Measurements on Os (P63/mmc) find a volume of 13.98 Å³/atom (diffraction).
Q: What does GGA-PBE give for hexagonal close-packed Os?
A: The volume is 14 Å³/atom.

When LuAuGe (P63mc) at ambient pressure is measured, the volume is 19.68 Å³/atom (diffraction).
Task: estimate the RPBE result for LuAuGe (space group P6_3mc) (at 12 GPa).
Answer: volume 19 Å³/atom

Q: What does DFT-LDA give for TlYS2 (space group R-3m)?
A: The volume is 24 Å³/atom.

Task: estimate the GGA-PBEsol result for AgCuAl (space group P3m1).
Answer: elastic constant C13 79.43 GPa, elastic constant C33 218.7 GPa, elastic constant C44 36.51 GPa, Drude plasma energy (mean over directions) 7.624 eV, Drude plasma energy (in the basal plane) 7.357 eV and Drude plasma energy (along c) 8.131 eV

Task: estimate the r²SCAN result for ordered Sn0.5Si0.5O2 (space group I-4).
Answer: mean electron effective mass 0.59 m_e

In the lab, NaRhO2 (R-3m) shows a band gap of 1.8 eV (298 K, UV-vis diffuse reflectance).
Task: estimate the HSE06@PBE result for O3-NaRhO2 (space group R-3m).
Answer: computed band gap 3.1 eV

As measured, unstrained BP (F-43m) has a band gap of 2.0 eV (298 K).
Q: What does HSE06@PBE give for zinc-blende BP (space group F-43m) (+0.75% biaxial strain in the (110) plane)?
A: The computed band gap is 1.9 eV.

Task: estimate the revTPSS result for rock-salt YS (space group Fm-3m).
Answer: density of states within about 0.4 eV of the Fermi level 0.428 states/eV per atom

Task: estimate the GGA-PBEsol result for ordered InAs0.75Sb0.25 (space group I-42m).
Answer: shear modulus (Hill average) 24.62 GPa, Young's modulus (Hill average) 63.79 GPa, elastic constant C11 73.55 GPa, elastic constant C12 41.09 GPa, elastic constant C13 41.18 GPa and elastic constant C33 73.19 GPa

In the lab, Ir (Fm-3m) shows a product of resistivity and mean free path of 3.8 10⁻¹⁶ Ω m² (film, 295 K, by Fuchs' model, Fuchs-Sondheimer fit of resistivity against thickness).
Task: estimate the GGA-PBEsol result for face-centered cubic Ir.
Answer: density of states within about 0.2 eV of the Fermi level 0.895 states/eV per atom, mean Fermi velocity 8.023 10⁵ m/s, Drude plasma energy (mean over directions) 10.72 eV and resistivity times mean free path, ρλ (mean over directions) 3.700 10⁻¹⁶ Ω m²

Measurements on PbTiO3 (P4mm) at ambient pressure find a bulk modulus of 81.56 GPa.
Task: estimate the GGA-PBEsol result for tetragonal PbTiO3 (space group P4mm) (at 5 GPa).
Answer: bulk modulus 152 GPa

Q: What does rSCAN give for zinc-blende BeSe (space group F-43m) (-2.25% biaxial strain in the (001) plane)?
A: The volume is 17 Å³/atom.

Q: What does GGA-PBEsol give for NbSiAs (space group P4/nmm) (-1.2% biaxial strain in the (001) plane)?
A: The resistivity times mean free path, ρλ (along c) is 67.57 10⁻¹⁶ Ω m², the energy relative to the unstrained cell is 5.360 meV/atom and the mean in-plane stress, positive in tension is -4.604 GPa.

Q: What does GGA-PBEsol give for rock-salt ScAs (space group Fm-3m) (+1% biaxial strain in the (001) plane)?
A: The density is 4.943 g/cm³, the mean distance to the nearest neighbour is 2.697 Å, the shortest distance from As to its first shell of neighbours is 2.697 Å, the longest distance from As to its first shell of neighbours is 2.732 Å and the strain normal to the (001) plane is -0.294 %.

Q: What does PBEsol+D3 give for zinc-blende AlAs (space group F-43m) (-3.6% uniaxial strain along [110], other dimensions held)?
A: The hole mass (harmonic mean over directions) is 0.244 m_e.

Task: estimate the r²SCAN+D3(BJ)-ATM result for LaAuGa (space group P63/mmc).
Answer: lowest optical phonon at the zone centre (negative if imaginary) 63.91 cm⁻¹

Task: estimate the GLLB-SC result for CaAl2Si2-type BaMg2As2 (space group P-3m1).
Answer: hole mass (harmonic mean over directions) 0.331 m_e

Task: estimate the r²SCAN result for ordered Sc0.5In0.5N (space group I-42d).
Answer: hole mass (harmonic mean over directions) 1.691 m_e

Q: What does GGA-PBEsol give for D022 VAl3 (-0.8% uniaxial strain along [110])?
A: The volume is 14 Å³/atom.

Q: What does GGA-PBEsol give for rock-salt TiC (space group Fm-3m) (-1.5% uniaxial strain along [111])?
A: The resistivity times mean free path, ρλ (along c) is 21.35 10⁻¹⁶ Ω m², the energy relative to the unstrained cell is 2.887 meV/atom and the uniaxial stress, positive in tension is -6.274 GPa.

Q: What does HSE06@PBE give for Sr2NI (space group R-3m)?
A: The computed smallest direct gap is 3.043 eV.

Q: What does GGA-PBEsol give for LaYRu6B4 (space group P6/mmm)?
A: The density is 9.276 g/cm³, the mean distance to the nearest neighbour is 2.313 Å, the lattice constant a is 5.500 Å, the lattice constant c is 5.996 Å, the mean distance from Y to its 20 nearest neighbours is 3.126 Å and the mean distance from La to its 20 nearest neighbours is 3.137 Å.

Experiment gives Si0.5Ge0.5 (alloy, amorphous) an optical gap of 1.45 eV (film, hydrogenated a-Si,Ge:H, about 50 at.% Ge, glow discharge, Tauc plot).
Task: estimate the r²SCAN result for ordered Si0.5Ge0.5 (space group P-3m1) (+3.6% uniaxial strain along [0001], other dimensions held).
Answer: computed band gap 0.3 eV

Task: estimate the GGA-PBEsol result for Nb2CIn MAX phase (space group P63/mmc).
Answer: density of states within about 0.2 eV of the Fermi level 0.435 states/eV per atom

Q: What does optB86b-vdW give for Ru3Rh (space group Pm-3m)?
A: The density of states within about 0.4 eV of the Fermi level is 1.056 states/eV per atom.

Measurements on VB2 (P6/mmm) find a band gap of 0 eV (a metal, no gap).
Q: What does rev-vdW-DF2 give for VB2 (space group R-3m)?
A: The computed band gap is 0.0 eV.

Measurements on unstrained CaO (Fm-3m) find a volume of 13.95 Å³/atom (298 K, diffraction).
Task: estimate the r²SCAN result for lime (CaO) (+3.6% biaxial strain in the (001) plane).
Answer: volume 15 Å³/atom

Q: What does r²SCAN give for CsCl-type CaPd (space group Pm-3m)?
A: The bulk modulus is 61 GPa.

Q: What does GGA-PBEsol give for LuYO3 (space group P3m1)?
A: The density is 8.023 g/cm³, the mean distance to the nearest neighbour is 2.233 Å, the lattice constant a is 3.601 Å, the lattice constant c is 5.748 Å and the mean distance from the Lu site to its 7 nearest neighbours is 2.329 Å.

Task: estimate the PET-OMAD-S (machine-learned potential) result for antifluorite Li2Se (space group Fm-3m) (+1.6% uniaxial strain along [001], other dimensions held).
Answer: energy relative to the unstrained cell 0.903 meV/atom and uniaxial stress, positive in tension 1.029 GPa

Task: estimate the WC result for NaGe3 (space group Pm-3m) (remark: doubtful).
Answer: density of states within about 0.2 eV of the Fermi level 0.378 states/eV per atom and mean Fermi velocity 7.305 10⁵ m/s

Task: estimate the PW91 result for HfTi2N3 (space group I4/mmm).
Answer: density of states within about 0.2 eV of the Fermi level 0.373 states/eV per atom